Formula, Symmetry, Functional, Static dielectric constant ε_0, experiment
LiAu2PS4, I222, r2SCAN+D4, 8.2, -
Li2TiGeO5, Pmn21, r²SCAN, 12.9, "Li2TiGeO5 (P4/nmm): static permittivity 9.43 (powder, microwave resonance with a network analyser)"